C8H7Cl4N2O2 (P21/m): theory against experiment

### Volume
| source | value | notes |
|---|---|---|
| LDA | 10.76 Å³/atom | calculated |
| rVV10 | 11.73 Å³/atom | calculated |
| HSE06+D3(BJ) | 11.91 Å³/atom | calculated |
| SCAN+rVV10 | 11.28 Å³/atom | calculated |
| r2SCAN+D3(BJ) | 11.64 Å³/atom | calculated |
| r2SCAN+rVV10 | 11.46 Å³/atom | calculated |
| measured | 11.99 Å³/atom | 100 K, diffraction |